{"formula": "V3B2", "sg": "P4/mbm, No. 127", "case": "vanadium-site Sn (Sn_V) (12-fold site), sublattice concentration 1/18", "xc": "HSE06", "ΔE_sub [eV]": 2.91}
{"formula": "GaSF", "case": "two-dimensional crystal", "xc": "r²SCAN", "E_vac − E_VBM [eV]": 8.84}
{"formula": "BaPdGe3", "sg": "I4mm, No. 107", "case": "(100) surface, 6.8 Å thick layer", "xc": "optB88-vdW", "density of states within about 0.2 eV of the Fermi energy [states/eV per atom]": 0.505}
{"formula": "monoclinic Ba2BiTaO6", "case": "Ta-site Ru (RuTa), sublattice concentration 1/4", "xc": "HSE06", "calculated widest gap in the density of states around EF [eV]": 1.742, "calculated E_LUMO − E_HOMO [eV]": 1.742, "net spin magnetisation per cell [μB]": 3, "largest single-site spin moment (m_max) [μB]": 1.904, "expt.": "Ba2BiTaO6 (R-3): band gap = 3.2 eV (film, 40 nm, optical absorption)"}
{"formula": "RaMn2O3", "sg": "C2/m, No. 12", "xc": "DD-PBE0", "calculated widest gap in the density of states around EF [eV]": 2.212, "calculated E_LUMO − E_HOMO [eV]": 2.212, "largest single-site spin moment (m_max) [μB]": 4.171}
{"formula": "Sc3GeS2", "sg": "P-3m1", "case": "(11-20) surface, 3.7 Å film", "xc": "LDA", "work function Φ [eV]": 3.79}
{"formula": "Al2Ga3NP4", "sg": "C2", "xc": "HSE06", "ΔE_mix vs. I-4 Al5NP4 and I-4 Ga5NP4 [meV/atom]": -14.54}
{"formula": "Sr4TaSbN2O6", "sg": "Amm2, No. 38", "xc": "r²SCAN", "enthalpy of formation [eV atom⁻¹]": -2.46}
{"formula": "NiAgCu5", "sg": "I4mm, No. 107", "xc": "EAM (force field)", "bulk modulus K [GPa]": 115}
{"formula": "Ba2SiSe2S3", "sg": "Cm", "xc": "GGA-PBEsol", "remark": "doubtful", "electron band mass [m0]": 0.59}
{"formula": "Cu3Au-type TiPt3", "case": "Pt-site Hf (HfPt), sublattice concentration 1/24", "xc": "r²SCAN", "remark": "doubtful", "density of states within about 0.4 eV of the Fermi energy [states/eV per atom]": 0.615}
{"formula": "TaV3Mn4Co8", "sg": "Pm-3m, No. 221", "xc": "MACE-MPA-0 (machine-learned potential)", "enthalpy of formation [eV atom⁻¹]": -0.10}
{"formula": "Y2Pt4Ga3Si", "sg": "P-4m2", "xc": "r²SCAN", "density of states within about 0.4 eV of the Fermi energy [states/eV per atom]": 0.406}
{"formula": "ordered Mg0.25Cd0.75S0.5Te0.5", "sg": "Cm, No. 8", "xc": "TM", "volume per atom [Å3/atom]": 28.6}
{"formula": "In7P5As2", "sg": "I-4m2", "case": "Ga substituting for In (site 2 of 4), 1 in 14", "xc": "r2SCAN0", "calculated widest gap in the density of states around EF [eV]": 2.046, "calculated E_LUMO − E_HOMO [eV]": 2.046}
{"formula": "HgTlCl", "sg": "P4/nmm, No. 129", "xc": "r2SCAN+SOC", "volume per atom [Å3/atom]": 29.7}
{"formula": "NbPtS4", "sg": "P-3m1, No. 164", "case": "S-site Cl (ClS) (next to 3 Nb), sublattice concentration 1/16", "xc": "LDA", "density of states within about 0.4 eV of the Fermi energy [states/eV per atom]": 0.345}
{"formula": "ordered In0.75Al0.25P0.75As0.25", "sg": "Cm, No. 8", "xc": "HSEsol", "calculated widest gap in the density of states around EF [eV]": 1.646, "calculated E_LUMO − E_HOMO [eV]": 1.646}
{"formula": "SrCo2GeN", "sg": "Cmcm, No. 63", "case": "(100) surface, 7.8 Å thick layer", "xc": "PET-OMat-S (machine-learned potential)", "specific surface energy [J/m^2]": 1.22}
{"formula": "RuIr3Co2", "sg": "P-1, No. 2", "xc": "r²SCAN", "remark": "not the ground state", "magnetization M [μ_B/atom]": 0.81}
{"formula": "Co8Ni3", "sg": "C2/m, No. 12", "xc": "PET-OMat-S (machine-learned potential)", "enthalpy of formation [eV atom⁻¹]": 0.01}
{"formula": "Ba2Sr3Ta4O15", "sg": "P3m1, No. 156", "xc": "HSE06", "enthalpy of formation [eV atom⁻¹]": -3.16}
{"formula": "FeB-type TiSi", "sg": "Pnma", "case": "Cd substituting for Si, 1 in 16", "xc": "r²SCAN", "lattice parameter a [angstrom]": 6.555, "lattice parameter b [angstrom]": 3.658, "lattice parameter c [angstrom]": 5.024, "mean distance between the dopant and its 9 nearest neighbours [angstrom]": 2.690, "relative change in volume per atom [%]": 2.159}
{"formula": "1T-niobium(IV) telluride", "sg": "P-3m1, No. 164", "case": "two-dimensional crystal, 1 monolayer", "xc": "LDA", "density of states within about 0.2 eV of the Fermi energy [states/eV per atom]": 0.754}
{"formula": "roquesite (copper indium disulfide)", "case": "In-site Nb (NbIn), sublattice concentration 1/8", "xc": "r²SCAN", "net spin magnetisation per cell [μB]": 1.999, "largest single-site spin moment (m_max) [μB]": 1.221}
{"formula": "Sc3ZnGa2", "sg": "P-3m1, No. 164", "xc": "GGA-PBEsol", "density of states within about 0.4 eV of the Fermi energy [states/eV per atom]": 0.579}
{"formula": "Y3NiGa3Sn2", "sg": "P-62m", "case": "(10-10) surface, 18.7 Å film", "xc": "r²SCAN", "density of states within about 0.2 eV of the Fermi energy [states/eV per atom]": 0.452}
{"formula": "Hf3NbAl8", "sg": "Cm", "xc": "r2SCAN+SOC", "density of states within about 0.4 eV of the Fermi energy [states/eV per atom]": 0.386}
{"formula": "K2InBiBr6", "sg": "R3, No. 146", "case": "Bi-site Sb (SbBi), sublattice concentration 1/4", "xc": "GW (G0W0 from r2SCAN)", "calculated widest gap in the density of states around EF [eV]": 2.930, "calculated E_LUMO − E_HOMO [eV]": 2.930}
{"formula": "Pd10CdNi", "sg": "C2/m", "xc": "AM05", "remark": "doubtful: it includes the strain energy of another functional's geometry", "ΔE_mix vs. C2/m Pd5Ni and C2/m Pd5Cd [meV/atom]": 8.456}
{"formula": "Nb2WTiO8", "sg": "Cmmm, No. 65", "case": "(010) surface, 6.9 Å thick layer", "xc": "r²SCAN", "work function Φ [eV]": 4.08}
{"formula": "Ag3Al5", "sg": "P3m1, No. 156", "case": "Al-site Zn (ZnAl) (site 6 of 10), 10% Zn substitution", "xc": "GGA-PBEsol", "density of states within about 0.4 eV of the Fermi energy [states/eV per atom]": 0.347}